Calculations on PbMg(SO4)2 [C2/m] with r²SCAN yield a volume of 13.3 Å³/atom.
Calculations on NaCaLuH6 [P-6] with r²SCAN yield a volume of 10.8 Å³/atom.
With r²SCAN, we obtain for MgNb2Pd9 [P4/mmm] a volume of 15.2 Å³/atom.
Calculations on Na2TlNpCl6 [R3] with r2SCAN+rVV10 yield a volume of 28.3 Å³/atom.
With r²SCAN, we obtain for Sc4InBiO [Cmcm] a volume of 20.7 Å³/atom.
With r²SCAN, we obtain for Ce8CrS17 [C2/m] a volume of 22.7 Å³/atom.
Calculations on C15H13Br2MnN3 [P-1] with r2SCAN+rVV10 yield a volume of 11.1 Å³/atom.
With r²SCAN, we obtain for Cu5AgAl2 [Pbam] a volume of 12.9 Å³/atom.
With r²SCAN, we obtain for CsEu(NH2)3 [C2/c] a volume of 13.8 Å³/atom.
With r²SCAN, we obtain for Hf6PdAs2 [P-62m] a volume of 19.4 Å³/atom.
Calculations on MgRhGa2 [P21/c] with r²SCAN yield a volume of 16.2 Å³/atom.
With r²SCAN, we obtain for NiPtCu [Imm2] a volume of 12.7 Å³/atom.
With r2SCAN+rVV10, we obtain for Ba5As3 [C2/m] a volume of 37.4 Å³/atom.
With r²SCAN, we obtain for WFe4Ru [F-43m] a volume of 12.5 Å³/atom.
Calculations on Tl2NpBr6 [P-31m] with r2SCAN+rVV10 yield a volume of 38.7 Å³/atom.
With r²SCAN, we obtain for Sc5Mg4Zn [P4/mmm] a volume of 22.3 Å³/atom.
With r2SCAN+U+rVV10, we obtain for Sr3Cu2O4I2 [I4/mmm] a volume of 19.2 Å³/atom.
Calculations on Sr2BiNbO6 [P4mm] with r²SCAN yield a volume of 16.3 Å³/atom.
Calculations on La2MgAl2 [Cmmm] with r²SCAN yield a volume of 27.8 Å³/atom.
Calculations on CaAgSi2 [Cmcm] with r²SCAN yield a volume of 19.6 Å³/atom.
Calculations on Rb3CeAc2O6 [C2/m] with r2SCAN+U yield a volume of 20.6 Å³/atom.
Calculations on TaNiB [Cmcm] with r²SCAN yield a volume of 11.0 Å³/atom.
Calculations on BiRhGeO6 [P-31c] with r²SCAN yield a volume of 12.1 Å³/atom.
With r²SCAN, we obtain for PuOsB2 [Pnma] a volume of 12.5 Å³/atom.
With r2SCAN+rVV10, we obtain for C4H3FN2O2 [P21/c] a volume of 9.3 Å³/atom. In experiments on it, the volume is 10.05 Å³/atom (293 K, diffraction).
With r2SCAN+rVV10, we obtain for NdGdH2Cl4 [P-6m2] a volume of 20.7 Å³/atom.
Calculations on BaCu2Ga [Pmmn] with r²SCAN yield a volume of 22.4 Å³/atom.
With r²SCAN, we obtain for Fe10Al6B [P-31m] a volume of 12.2 Å³/atom.
Calculations on Ba5SbP2 [I4/mcm] with r2SCAN+rVV10 yield a volume of 37.5 Å³/atom.
With r²SCAN, we obtain for Ra2ScPaO6 [Fm-3m] a volume of 16.1 Å³/atom.
Calculations on rhombohedral lacunar spinel GaMo4Se8 with r²SCAN yield a volume of 20.7 Å³/atom. As measured, it has a volume of 20.19 Å³/atom (35 K, diffraction).
Calculations on BaZnSiS4 [Fdd2] with r2SCAN+rVV10 yield a volume of 24.5 Å³/atom.